We ran HSEsol on a Na_In center in wolframite-type indium vanadate (1 in 4) and found that its calculated largest gap near EF is 2.262 eV, its calculated electronic gap between occupied and empty levels is 2.262 eV, its net spin magnetic moment per cell is 2 μB and its largest single-site spin moment (m_max) is 0.718 μB.
We ran HSE on a neutral Ag_i center in Sc-Fe-Ag compound Sc2FeAg (P4/mmm) (32-atom cell) and found that its mean density of states in a window of roughly ±0.4 eV centred on EF is 0.334 states/eV per atom.
When IrRhPt4Al8 (P2/m) is calculated with r2SCAN+SOC, the mean density of states in a window of roughly ±0.4 eV centred on EF is 0.144 states/eV per atom and the enthalpy of mixing ΔH_mix from the R-3m end members RhPt2Al4 and IrPt2Al4 is 0.519 meV per atom.
We ran vdW-DF-C09 on the (110) facet of Ti-V-Ir compound TiV2Ir (Ama2) (5.9 Å film) and found that its calculated band-gap energy is 0.0 eV.
When the strontium calcium technetium oxide Sr2CaTcO6 (I4/m) is calculated with MS1, the mean density of states in a window of roughly ±0.4 eV centred on EF is 0.534 states/eV per atom.
We ran r2SCAN+SOC on a P_C center (site 2 of 3) in tantalum titanium carbide Ta4TiC5 (R-3m) (1 in 20) and found that its mean density of states in a window of roughly ±0.4 eV centred on EF is 0.288 states/eV per atom.
We ran LDA on the (110) facet of Mg-Ag-In compound Mg4AgIn5 (P4/mmm) (9.1 Å film) (remark: doubtful: it includes the strain energy of another functional's geometry) and found that its E_surf is 0.8 J/m^2.
We ran GGA-PBEsol on the iron zinc indium germanide Fe12ZnInGe2 (I4/mmm) and found that its V/N is 12 Å^3/atom.
We ran r²SCAN on a neutral W_i center in copper indium tungsten oxide CuInW2O8 (P2) (24-atom cell) (remark: doubtful: differences from other cells or methods may come from unequal k-meshes, smearings or other settings) and found that its largest single-site spin moment (m_max) is 0.880 μB.
We ran r²SCAN on In5GaAs4Sb2 (P3m1) and found that its a-axis length is 4.374 Å and its cell length c is 21.53 Å.
We ran GGA-PBEsol on BaPd2Ga (P63/mmc) (remark: without LO-TO splitting) and found that its highest optical phonon frequency at Γ is 200 cm⁻¹.
When a (11-20) film of strontium bismuth iodide Sr2BiI (about 10 Å thick (on the ordered crystal's own axes)) is calculated with HSE, the calculated band-gap energy is 1.3 eV.
When a neutral Ca_Ba center in Ba-Ca-Pd compound BaCa3Pd (Pm-3m) (35-atom cell) is calculated with GGA-PBEsol, the mean density of states in a window of roughly ±0.4 eV centred on EF is 0.860 states/eV per atom.
When a Sc_Ta center in C15 TaV2 (Fd-3m) (25% Sc) is calculated with WC+SOC, the mean density of states in a window of roughly ±0.4 eV centred on EF is 1.494 states/eV per atom.
When SiGe5C4 (Cm) is calculated with PET-OMat-S (machine-learned potential), the formation energy from the elements is 0.4 eV atom⁻¹.
When the silver aluminum indium selenide AgAl2In3Se8 (P-4) is calculated with r²SCAN, the V/N is 27 Å^3/atom.
We ran GGA-PBEsol on AgCuAl2Se4 (Amm2) and found that its electron effective mass is 0.10 m₀.
When Li substituting for Sc in wolframite-type ScNbO4 (P2/c) (1 in 8) is calculated with DD-r2SCANH, the calculated largest gap near EF is 2.907 eV, the calculated electronic gap between occupied and empty levels is 2.731 eV, the net spin magnetic moment per cell is 2 μB and the largest single-site spin moment (m_max) is 0.834 μB. Experimentally, undoped ScNbO4 (monoclinic wolframite-type, P2/c) has a band gap of 4.8 eV (powder, UV-vis diffuse reflectance).
We ran optB88-vdW on the yttrium niobium carbide Y2Nb2C3 (P-1) and found that its mean density of states in a window of roughly ±0.4 eV centred on EF is 0.473 states/eV per atom.
We ran r²SCAN on the (100) facet of Mg-Ni-In compound MgNiIn (Pnma) (4.3 Å film) and found that its average nearest-neighbour interatomic distance is 2.470 Å, its slab thickness between the outermost nuclei is 2.641 Å and its shortest interatomic distance is 2.446 Å.
When the Fe-Ir compound Fe5Ir (P4/mmm) is calculated with r2SCAN+rVV10, the total magnetic moment per atom is 2.5 μB per atom.
We ran r²SCAN on WMo10 (C2/m) and found that its a-axis length is 9.957 Å, its cell length b is 3.157 Å, its cell length c is 11.36 Å, its mass per unit volume is 11.02 g/cm³, its average nearest-neighbour interatomic distance is 2.728 Å and its conventional unit-cell parameter β is 105.2 degrees.
When the (010) surface of Fe3PdNi6 (P21/m) (8.1 Å film) is calculated with r²SCAN, the mean density of states in a window of roughly ±0.2 eV centred on EF is 0.732 states/eV per atom, the electron spin polarization in an energy window around EF is -66.89 % and the largest single-site spin moment (m_max) is 3.279 μB.
When a sheet of tin zirconium bromide SnZrBr6 (C2/m) (1 layer) is calculated with r2SCAN+D3(BJ), the formation energy from the elements is -1.4 eV atom⁻¹.